First-principles data

Formula  Space group  System  Theory  Remark  Result  expt.
F2TeZr  Pmmn, #59  -  DFT (PBEsol)  -  enthalpy of formation -2.50 eV/atom  -
NbRh2Zr2  Immm, #71  -  BEEF-vdW  -  volume per atom 19.2 Å³/atom  -
P2Se3  P-3m1  -  r²SCAN+D3(BJ)  doubtful: the gap is so narrow that the bands may be inverted  reciprocal of the direction-averaged inverse hole effective mass 0.332 m_0  -
CoF6GaRb  P312, #149  -  hybrid DFT (HSE06)  -  magnetization M 0.33 μB/atom  -
C10H4Sb2S2  P21/c  -  SOGGA  -  average DOS within approximately ±0.4 eV of the Fermi level 0.090 states/eV per atom  -
RaCr2Bi2  I4/mmm  at 0.5 GPa  hybrid DFT (HSE06)  -  magnetization M 0.00 μB/atom  -
B2GaIn4P7  Imm2, #44  +1% biaxial strain in the (010) plane  DFT (PBEsol)  -  volume per atom 20.2 Å³/atom  -
Hf2PbV  P4/mmm, #123  -  DFT (r2SCAN)  -  average DOS within approximately ±0.2 eV of the Fermi level 0.719 states/eV per atom; avg. Fermi velocity vF 3.475 10⁵ m/s  -
AlGaLaZn2  Imm2, #44  +1% biaxial strain in the (001) plane, other dimensions held  DFT (PBEsol)  -  average DOS within approximately ±0.2 eV of the Fermi level 0.298 states/eV per atom; E_strain 1.782 meV/atom; average in-plane stress (tensile positive) 1.710 GPa  -
HfHgS2  R-3m, #166  -  PET-OMAD-S (machine-learned potential)  -  wavenumber of the lowest-lying optical phonon at the Brillouin zone centre (negative if imaginary) 17.14 1/cm  -
AlCo3Pd3Pt  C2/c, #15  -  DFT (PBEsol)  -  magnetization M 0.72 μB/atom  -
Au2TiZn  P4/mmm, #123  -  SevenNet-l3i5 (machine-learned potential)  without LO-TO splitting  maximum zone-center phonon frequency (no LO-TO splitting) 236 1/cm  -
AuNi3Se  Pm-3m, #221  -  r²SCAN+rVV10  -  enthalpy of formation 0.40 eV/atom  -
ordered MoSSe0.5Te0.5  P3m1, #156  -3% biaxial strain in the (0001) plane, other dimensions held  r²SCAN+rVV10  -  theoretical direct band gap 1.342 eV  -
NiZnAs  F-43m  -  DFT (PBEsol)  -  average DOS within approximately ±0.2 eV of the Fermi level 0.399 states/eV per atom; avg. Fermi velocity vF 7.192 10⁵ m/s  -
Eu3Fe4Ge4  Immm  -  PBE+U  -  maximum local spin moment 6.700 μ_B  -
Nb2O8TiV  Cmmm, #65  -  DFT (PBEsol)  -  magnetization M 0.21 μB/atom  -
Au2CdSeSiTe3  P1, #1  -  DFT (PBEsol)  doubtful  reciprocal of the direction-averaged inverse hole effective mass 0.392 m_0  -
Co2Ni3  Immm, #71  on the lattice of Rh2Ni3  DFT (PBEsol)  doubtful  magnetization M 1.10 μB/atom  -
Cu3S3TaTe  R3m, #160  +2% uniaxial strain along [1-100]  DFT (PBEsol)  -  theoretical bandgap 1.51 eV  -
Cr3In  Pm-3n  -  BEEF-vdW  -  average DOS within approximately ±0.2 eV of the Fermi level 0.918 states/eV per atom  -
Ga4InN4Sb  Cm, #8  -  SevenNet-l3i5 (machine-learned potential)  -  volume per atom 15.3 Å³/atom  -
Pb2Ti5Zn  I4/mmm, #139  -  DFT (PBEsol)  -  average DOS within approximately ±0.2 eV of the Fermi level 1.185 states/eV per atom  -
ordered In0.125Ga0.625Al0.25As  C2, #5  at 4.5 GPa  DSH  -  theoretical bandgap 1.97 eV  -
Ge2NiPd  P21/m, #11  -  hybrid DFT (HSE06)  -  volume per atom 14.3 Å³/atom  -
ZrMn2Zn3  P4/mmm  -2% biaxial strain in the (001) plane  DFT (r2SCAN)  -  εzz (z normal to the (001) plane) 2.933 %  -
AgInS2  P3m1  -  DFT (LDA)  -  volume per atom 23.5 Å³/atom  AgInS2 (R-3m): volume 19.76 Å³/atom (diffraction)
Ir3Ni4W  I4/mmm, #139  -  MACE-MPA-0 (machine-learned potential)  without LO-TO splitting  maximum zone-center phonon frequency (no LO-TO splitting) 233 1/cm  -
GaNSiSr2  P21/m, #11  -  WC  doubtful: it includes the strain energy of another functional's geometry  enthalpy of formation -0.62 eV/atom  -
B3Ga2N5  Cm, #8  +1.5% biaxial strain in the (010) plane, other dimensions held  hybrid DFT (HSE06)  -  theoretical bandgap 4.11 eV  -
PtRhV2  Cmmm, #65  -  hybrid DFT (HSE06)  -  theoretical bandgap 0.00 eV  -
ScAu6Bi  P4/mmm  on the lattice of ScPd6Bi  DFT (r2SCAN)  -  theoretical bandgap 0.00 eV  -